First-principles data

| crystal | symmetry | system | theory | result | expt. |
|---|---|---|---|---|---|
| PbLaAlO4 | I4mm | - | PBEsol | bulk modulus 157 GPa | - |
| FeCo3PdNi3 | P-4m2 | under uniaxial strain of +2.4% in the [001] direction, other dimensions fixed | PW91 | average DOS within approximately ±0.2 eV of the Fermi level 1.139 states/eV per atom; spin polarization near EF -71.33 %; maximum local spin moment 2.652 Bohr magnetons | - |
| indium trifluoride | Pm-3m | constrained to the ScF3 lattice | PET-MAD-S 1.6 (machine-learned potential) | VRH shear modulus G 39.02 GPa; E_Hill 107.1 GPa; elastic stiffness coefficient c11 335.3 GPa; elastic stiffness coefficient c12 41.32 GPa; elastic stiffness coefficient c44 8.73 GPa; VRH Poisson's ratio 0.372 | - |
| MnZn | Pm-3m | - | optB88-vdW | volume per atom 13.1 A^3/atom | volume = 14.47 Å³/atom (diffraction) |